Computed values

[r2SCAN+rVV10] BiIn2SnTe4 (P2/m): average volume per atom = 31.5 Å³/atom
[r2SCAN+rVV10] RhMnAsO (#129): average volume per atom = 17.1 Å³/atom
[r2SCAN] Cd₂MgPbF₈ (#10): average volume per atom = 14.9 Å³/atom
[r2SCAN] IrMg₂Si₂ (#12): average volume per atom = 16.8 Å³/atom
[r2SCAN] Co₃Sc₂Si (#194): average volume per atom = 13.8 Å³/atom [experimental value: volume 13.96 Å³/atom (diffraction)]
[r2SCAN+rVV10] La2PdI2 (R-3m): average volume per atom = 35.4 Å³/atom
[r2SCAN] ordered Mg₀.₆₂₅Zn₀.₃₇₅ (#139): average volume per atom = 18.6 Å³/atom
[r2SCAN+rVV10] C₄H₅N₃S (#2): average volume per atom = 10.3 Å³/atom [experimental value: volume 10.78 Å³/atom (113 K, diffraction)]
[r2SCAN+rVV10] BiYLa (#139): average volume per atom = 30.5 Å³/atom
[r2SCAN] AuCuPdMg₃Y₃ (#174): average volume per atom = 21.9 Å³/atom
[r2SCAN+U+rVV10] Al₂MnI₆Cl₂ (#12): average volume per atom = 36.5 Å³/atom
[r2SCAN] Rh₂NiMg (#119): average volume per atom = 13.4 Å³/atom
[r2SCAN] SnPd₅La (#123): average volume per atom = 18.8 Å³/atom
[r2SCAN] InRu₂Nb₂ (#63): average volume per atom = 16.4 Å³/atom
[r2SCAN] FeCoN₂ (#160): average volume per atom = 10.2 Å³/atom
[r2SCAN] Ga₂Ni₉Cr (#123): average volume per atom = 11.0 Å³/atom